HSE06 hybrid DFT gives LiCa4(BO3)3 (Cc) a theoretical band gap of 5.96 eV. HSE06 with spin-orbit coupling gives BeAs2 (I4122) a theoretical band gap of 1.50 eV. r2SCAN+U gives Li3UO4 (I4/mmm) a theoretical band gap of 2.32 eV. HSE06 hybrid DFT predicts that SrGeO3 (Pm-3m) has a theoretical band gap of 2.09 eV. Experimentally, it has a band gap of 2.7 eV (cubic perovskite). r2SCAN meta-GGA predicts that Ca2Po5Te (P4/mmm) has a theoretical band gap of 0.00 eV. DD-r2SCANH with spin-orbit coupling gives ZnSc2S4 (Fd-3m) a theoretical band gap of 1.85 eV. In experiments on it, the band gap is 2.1 eV (spinel). r2SCAN meta-GGA gives Ba3Pd (P-3m1) a theoretical band gap of 0.00 eV. DD-r2SCANH with spin-orbit coupling gives NaAlSeS (C2/c) a theoretical band gap of 4.72 eV.